| Compound | Space group | System | experimental value | Functional | Remark | Result |
|---|---|---|---|---|---|---|
| WMoSi4 | C2/m | - | - | AM05 | - | calculated VBM–CBM gap 0.00 eV |
| NaBiS2 (sodium bismuth disulfide) | R-3m | (11-20) facet, 4.1 Å slab | - | PBE+D3(BJ) | - | ionization potential (IP) 4.65 eV |
| delta-AuSn | P6_3/mmc | - | - | optB88-vdW | - | DOS within ~0.4 eV of EF 0.342 states/eV per atom |
| SiO2 (silicon(IV) oxide) | I-4 | (110) facet, 18.8 Å slab | SiO2 (amorphous): electron affinity = 0.9 eV (298 K) | GGA-PBEsol | - | electron affinity 4.33 eV |
| PtNiAl3 | - | (11-20) slab, thickness ~8 Å, Co replacing the outermost Al atoms | - | GGA-PBE | doubtful | DOS within ~0.2 eV of EF 0.836 states/eV per atom |
| ordered InGa0.5Al0.5O3 | P-6m2 | Si_In defect, on 1 of 6 sublattice sites | - | GGA-PBE | - | lattice constant a 3.282 Å; unit-cell edge length c 12.12 Å; average bond length at the dopant site (6 nearest neighbors) 1.868 Å; lattice volume change on a per-atom basis -2.832 % |
| Al2AsBi | P3m1 | - | - | GGA-PBE | - | enthalpy of formation -0.13 eV atom⁻¹ |
| ordered Ba0.75Sr0.25(110) slab | Fm-3m | 6.8 Å slab | - | SevenNet-l3i5 (machine-learned potential) | - | E_surf 0.05 J m-2 |
| RuNiSi4 | C2/m | (100) surface, 6.2 Å film | - | GGA-PBEsol | - | DOS within ~0.2 eV of EF 0.451 states/eV per atom |
| zinc-blende InP | F-43m | neutral P vacancy, 32-atom cell | - | GGA-PBE | doubtful | net spin magnetization integrated over the cell 0.500 Bohr magnetons; maximum spin magnetic moment on a single atom 0.021 Bohr magnetons |
| InAl3O6 | R3 | neutral O vacancy (4-fold site), 40-atom cell, from the pure elements | - | GGA-PBEsol | - | E_form 4.79 eV |
| BiPO4 (bismuth orthophosphate) | Cmcm | (001) facet, 3.6 Å slab | bulk BiPO4 (P21/c): band gap = 3.92 eV (powder, diffuse reflectance) | HSE06@PBE | - | calculated VBM–CBM gap 4.60 eV |
| MnBi | - | (10-10) film, about 11 Å thick, with As for the outermost Bi | - | GGA-PBEsol | - | DOS within ~0.2 eV of EF 0.478 states/eV per atom; spin polarization around the Fermi energy -5.77 %; maximum spin magnetic moment on a single atom 3.572 Bohr magnetons |
| HfCoNiSi2 | I-4m2 | (100) surface, 3.7 Å film | - | RPBE | - | E_vac − EF 4.09 eV |
| Co2NiCu3 | P-3m1 | Pd_Co defect, 25% Pd-doped | - | SCAN | - | DOS within ~0.4 eV of EF 0.611 states/eV per atom; spin polarization around the Fermi energy -51.35 %; net spin magnetization integrated over the cell 7.083 Bohr magnetons; maximum spin magnetic moment on a single atom 1.991 Bohr magnetons |
| Re3N | Amm2 | Sn substituting for Re (12-fold site), under +3% of biaxial strain in the (11-20) plane, 1 in 24 | - | GGA-PBEsol | - | lattice constant a 7.321 Å; lattice constant b 2.762 Å; unit-cell edge length c 5.008 Å; average bond length at the dopant site (12 nearest neighbors) 2.862 Å; lattice volume change on a per-atom basis 0.423 % |
| GeSi3 | C2/m | - | - | GGA-PBEsol | - | lattice constant a 12.88 Å; lattice constant b 3.891 Å; unit-cell edge length c 6.731 Å; calculated density 3.137 g/cm3; average distance from each atom to its closest neighbor 2.364 Å; β (conventional cell) 100.0 degrees |
| CaH2O2 | - | 2D sheet | - | WC | - | ionization potential (IP) 4.93 eV |
| ZrGeSi4N8 | P1 | - | - | vdW-DF-cx | - | calculated VBM–CBM gap 2.25 eV |
| Ga5InP5As | P1 | - | - | GFN1-xTB (tight binding) | - | V/N 23.9 Å³ per atom |
| ZnSnAsP(010) slab | Cc | 12.2 Å slab | - | r²SCAN | - | E_surf 0.73 J m-2 |
| Zn6SeS2Te3 | P31m | - | - | PET-MAD-S 1.6 (machine-learned potential) | - | V/N 24.5 Å³ per atom |
| Ta3Mo | P4/mmm | - | - | AM05 | - | DOS within ~0.4 eV of EF 1.010 states/eV per atom |
| Ta2O5 | Cmmm | (010) surface, 19.5 Å film | - | GGA-PBEsol | - | ionization potential (IP) 5.64 eV |